With DFT (PBEsol), we obtain for Rb<sub>2</sub>N<sub>2</sub>O<sub>3</sub>Se<sub>2</sub>S (Pm, no. 6) (-0.8% biaxial strain parallel to (001)) a length of lattice vector a of 5.619 Å, a unit-cell parameter b of 6.210 Å, a cell parameter along the c axis of 6.764 Å, a mass density of 3.090 g/cm³, a mean nearest-neighbour (NN) spacing of 1.772 Å and a min. N–1NN distance of 1.242 Å.
With DFT (PBE), we obtain for CsFe2Pb9 (P6/mmm) a length of lattice vector a of 9.570 Å and a cell parameter along the c axis of 4.747 Å.
Calculations on SnGe3O8 (Cmmm) with DFT (PBEsol) yield a length of lattice vector a of 6.347 Å, a unit-cell parameter b of 6.429 Å, a cell parameter along the c axis of 5.953 Å, a mass density of 6.353 g/cm³, a mean nearest-neighbour (NN) spacing of 1.912 Å and a min. Ge–1NN distance of 1.887 Å.
Calculations on LiAsF<sub>4</sub> (Cmmm, no. 65) (pressure: 8 GPa) with DFT (PBEsol) yield a length of lattice vector a of 6.349 Å, a unit-cell parameter b of 6.424 Å, a cell parameter along the c axis of 3.193 Å, a mass density of 4.026 g/cm³, a mean nearest-neighbour (NN) spacing of 1.914 Å and an average of the 6 shortest interatomic distances from the Li site of 1.966 Å.
Calculations on HfFe<sub>5</sub>Sn<sub>2</sub>Ge<sub>2</sub> (Cm, no. 8) (+3% biaxial strain parallel to (100)) with DFT (PBE) yield a length of lattice vector a of 8.993 Å, a unit-cell parameter b of 5.539 Å, a cell parameter along the c axis of 7.384 Å, a mass density of 8.243 g/cm³, a mean nearest-neighbour (NN) spacing of 2.578 Å and a min. Ge–1NN distance of 2.583 Å.
Calculations on Sr<sub>3</sub>CoRhO<sub>6</sub> (C2/c, no. 15) with PBE+U yield a length of lattice vector a of 9.301 Å, a unit-cell parameter b of 9.656 Å, a cell parameter along the c axis of 6.753 Å and an angle β between the conventional lattice vectors a and c of 92.90 deg.
Calculations on Pt<sub>4</sub>GeV (P-6m2, no. 187) (+1.2% biaxial strain parallel to (0001)) with DFT (r2SCAN) yield a length of lattice vector a of 4.406 Å, a cell parameter along the c axis of 5.479 Å, a mass density of 16.30 g/cm³, a mean nearest-neighbour (NN) spacing of 2.587 Å, a min. V–1NN distance of 2.544 Å and a maximum distance from V to its first-shell neighbors of 2.874 Å.
Experiment gives unstrained InSe (P-6m2) a = 4.005, c = 16.64 Å (X-ray diffraction). Experiment gives unstrained InSe (phase not stated) a density of 5560 kg/m³. With PBE+D3(BJ), we obtain for ε-indium monoselenide (-1.6% biaxial strain parallel to (0001)) a length of lattice vector a of 3.973 Å, a cell parameter along the c axis of 16.82 Å, a mass density of 5.598 g/cm³, a mean nearest-neighbour (NN) spacing of 2.647 Å, a min. In–1NN distance of 2.647 Å and a maximum distance from In to its first-shell neighbors of 2.789 Å.
Calculations on TiSnSe<sub>4</sub> (P2/m, no. 10) (-2% biaxial strain parallel to (100)) with r2SCAN+D3(BJ) yield a length of lattice vector a of 6.195 Å, a unit-cell parameter b of 3.608 Å, a cell parameter along the c axis of 6.420 Å, a mass density of 5.583 g/cm³, a mean nearest-neighbour (NN) spacing of 2.588 Å and a min. Sn–1NN distance of 2.666 Å.
Experimentally, unstrained Ge2As2Te5 (trigonal, P-3m1) has a = 4.084, c = 17.01 Å and a density of 6.3 g/cm³ (X-ray density). With rev-vdW-DF2, we obtain for Ge<sub>2</sub>As<sub>2</sub>Te<sub>5</sub> (P-3m1, no. 164) (-3.6% biaxial strain parallel to (0001)) a length of lattice vector a of 4.003 Å, a cell parameter along the c axis of 17.34 Å, a mass density of 6.441 g/cm³, a mean nearest-neighbour (NN) spacing of 2.875 Å, a min. Te–1NN distance of 2.816 Å and a maximum distance from Te to its first-shell neighbors of 2.999 Å.
Measurements on TiSi (orthorhombic, Pnma) find a density of 4.34 g/cm³ (printed as specific gravity). Calculations on titanium monosilicide (Cmmm, no. 65) with DFT (PBEsol) yield a length of lattice vector a of 3.631 Å, a unit-cell parameter b of 4.106 Å, a cell parameter along the c axis of 3.786 Å, a mass density of 4.470 g/cm³, a mean nearest-neighbour (NN) spacing of 2.623 Å and a min. Ti–1NN distance of 2.623 Å.
Experiment gives Ti2Ni (E9_3, Fd-3m) at ambient pressure a = 11.29 Å. With DFT (PBEsol), we obtain for Ti<sub>2</sub>Ni (Fd-3m, no. 227) (pressure: 3 GPa) (remark: doubtful: the cell may not be fully relaxed) a length of lattice vector a of 11.07 Å, a mass density of 6.045 g/cm³, a mean nearest-neighbour (NN) spacing of 2.489 Å, a min. Ni–1NN distance of 2.430 Å, a maximum distance from Ni to its first-shell neighbors of 2.845 Å and a relative volume variation of -1.887 %.
With DFT (PBEsol), we obtain for ScZrTaV (Pmm2, no. 25) a length of lattice vector a of 3.360 Å, a unit-cell parameter b of 4.470 Å, a cell parameter along the c axis of 4.921 Å, a mass density of 8.268 g/cm³, a mean nearest-neighbour (NN) spacing of 2.837 Å and a min. V–1NN distance of 2.817 Å.
Measurements on ZrSe3 (P21/m) find a = 5.415, b = 3.753, c = 9.473 Å (295 K, powder X-ray diffraction, on the paper's own axes). With r2SCAN+D3(BJ), we obtain for zirconium triselenide (P2<sub>1</sub>/m, no. 11) (uniaxial strain ε = +1.5% along [100]) a length of lattice vector a of 5.507 Å, a unit-cell parameter b of 3.752 Å, a cell parameter along the c axis of 9.452 Å, a mass density of 5.628 g/cm³, a mean nearest-neighbour (NN) spacing of 2.538 Å and a min. Se–1NN distance of 2.346 Å.
With DFT (PBEsol), we obtain for LiCdPO<sub>4</sub> (Pnma, no. 62) (uniaxial strain ε = -2.25% along [100]) a length of lattice vector a of 10.52 Å, a unit-cell parameter b of 6.342 Å, a cell parameter along the c axis of 4.817 Å, a mass density of 4.429 g/cm³, a mean nearest-neighbour (NN) spacing of 1.725 Å and a min. O–1NN distance of 1.534 Å.
Experimentally, Sn (Fd-3m) has a = 6.48 Å (α, gray (diamond structure), 298 K) and a density of 5.8 g/cm³ (gray tin, diamond type). Calculations on gray tin (tin) with DFT (PBE) yield a length of lattice vector a of 6.653 Å, a mass density of 5.354 g/cm³ and a mean nearest-neighbour (NN) spacing of 2.881 Å.
With DFT (PBEsol), we obtain for LiCd<sub>5</sub>O<sub>3</sub>F<sub>5</sub> (R3m, no. 160) a length of lattice vector a of 6.697 Å, a cell parameter along the c axis of 16.11 Å, a mass density of 5.669 g/cm³, a mean nearest-neighbour (NN) spacing of 2.146 Å, a min. O–1NN distance of 2.130 Å and a maximum distance from O to its first-shell neighbors of 2.239 Å.
With DFT (PBEsol), we obtain for scandium tantalate (P-4m2, no. 115) (pressure: 6 GPa) a length of lattice vector a of 3.457 Å, a cell parameter along the c axis of 5.063 Å, a mass density of 7.956 g/cm³, a mean nearest-neighbour (NN) spacing of 2.007 Å, a min. O–1NN distance of 1.975 Å and a maximum distance from O to its first-shell neighbors of 2.040 Å.
Calculations on KH<sub>2</sub>PO<sub>3</sub>Te (Cm, no. 8) with DFT (r2SCAN) yield a length of lattice vector a of 6.696 Å, a unit-cell parameter b of 6.447 Å, a cell parameter along the c axis of 6.437 Å, a mass density of 3.118 g/cm³, a mean nearest-neighbour (NN) spacing of 1.555 Å and an angle β between the conventional lattice vectors a and c of 108.3 deg.
With DFT (PBEsol), we obtain for Sc<sub>2</sub>ZnSnO<sub>6</sub> (P-6m2, no. 187) (pressure: 4 GPa) a length of lattice vector a of 3.462 Å, a cell parameter along the c axis of 11.27 Å, a mass density of 5.251 g/cm³, a mean nearest-neighbour (NN) spacing of 1.995 Å, a min. Sc–1NN distance of 2.054 Å and a maximum distance from Sc to its first-shell neighbors of 2.054 Å.
With DFT (PBE), we obtain for ZrSnO4 (P-4m2) a length of lattice vector a of 3.612 Å, a cell parameter along the c axis of 5.437 Å, a mass density of 6.412 g/cm³ and a mean nearest-neighbour (NN) spacing of 2.058 Å.
With DFT (PBEsol), we obtain for CoAg<sub>2</sub>Al (P3m1, no. 156) (pressure: 5 GPa) a length of lattice vector a of 2.769 Å, a cell parameter along the c axis of 8.468 Å, a mass density of 8.906 g/cm³, a mean nearest-neighbour (NN) spacing of 2.535 Å, a min. Co–1NN distance of 2.381 Å and a maximum distance from Co to its first-shell neighbors of 2.769 Å.
Calculations on Fe<sub>2</sub>Pt<sub>3</sub>PdNi<sub>2</sub> (Pmm2, no. 25) with DFT (PBEsol) yield a length of lattice vector a of 3.725 Å, a unit-cell parameter b of 3.780 Å, a cell parameter along the c axis of 7.450 Å, a mass density of 14.57 g/cm³ and a mean nearest-neighbour (NN) spacing of 2.589 Å.
With PBE+D3(BJ), we obtain for InGa3Se3S (P3m1) (at 3 GPa) a length of lattice vector a of 3.721 Å, a cell parameter along the c axis of 15.28 Å, a mass density of 5.374 g/cm³, a mean nearest-neighbour (NN) spacing of 2.460 Å, a min. Ga–1NN distance of 2.370 Å and a maximum distance from Ga to its first-shell neighbors of 2.578 Å.
With DFT (PBE), we obtain for Ba<sub>3</sub>ZrSn<sub>2</sub>O<sub>9</sub> (Cmmm, no. 65) (-2.25% biaxial strain parallel to (001)) a length of lattice vector a of 5.800 Å, a unit-cell parameter b of 17.40 Å, a cell parameter along the c axis of 4.280 Å, a mass density of 6.801 g/cm³, a mean nearest-neighbour (NN) spacing of 2.232 Å and a min. Ba–1NN distance of 2.876 Å.
With DFT (PBEsol), we obtain for LuRe6Sn6 (P6/mmm) (-1.2% biaxial strain in the (0001) plane) a length of lattice vector a of 5.398 Å, a cell parameter along the c axis of 9.360 Å, a mass density of 14.09 g/cm³, a mean nearest-neighbour (NN) spacing of 2.789 Å, a min. Lu–1NN distance of 3.117 Å and a maximum distance from Lu to its first-shell neighbors of 3.548 Å.
Calculations on HfZrNbN<sub>3</sub> (I4mm, no. 107) with DFT (PBE) yield a length of lattice vector a of 3.192 Å, a cell parameter along the c axis of 13.62 Å, a mass density of 9.679 g/cm³, a mean nearest-neighbour (NN) spacing of 2.215 Å, a min. N–1NN distance of 2.156 Å and a maximum distance from N to its first-shell neighbors of 2.383 Å.
Calculations on RbMn4F13 (I-4) with PBE+U yield a length of lattice vector a of 10.99 Å and a cell parameter along the c axis of 4.706 Å.
With DFT (PBEsol), we obtain for Ge<sub>3</sub>Si<sub>3</sub>N<sub>8</sub> (Imm2, no. 44) a length of lattice vector a of 5.652 Å, a unit-cell parameter b of 5.675 Å, a cell parameter along the c axis of 8.012 Å, a mass density of 5.353 g/cm³, a mean nearest-neighbour (NN) spacing of 1.861 Å and a min. Ge–1NN distance of 1.862 Å.
With DFT (PBEsol), we obtain for TiCoSi (P-62m, no. 189) a length of lattice vector a of 5.964 Å, a cell parameter along the c axis of 3.687 Å, a mass density of 5.917 g/cm³, a mean nearest-neighbour (NN) spacing of 2.393 Å, a min. Co–1NN distance of 2.308 Å and a maximum distance from Co to its first-shell neighbors of 2.908 Å.
Calculations on PdNiIn<sub>3</sub> (P3m1, no. 156) (uniaxial strain ε = -0.75% along [0001]) with DFT (PBEsol) yield a length of lattice vector a of 4.449 Å, a cell parameter along the c axis of 5.385 Å, a mass density of 9.168 g/cm³, a mean nearest-neighbour (NN) spacing of 2.670 Å, a min. In–1NN distance of 2.648 Å and a maximum distance from In to its first-shell neighbors of 3.294 Å.
Calculations on SnGe (P6<sub>3</sub>mc, no. 186) with DFT (PBEsol) yield a length of lattice vector a of 4.307 Å, a cell parameter along the c axis of 7.082 Å, a mass density of 5.585 g/cm³ and a mean nearest-neighbour (NN) spacing of 2.640 Å.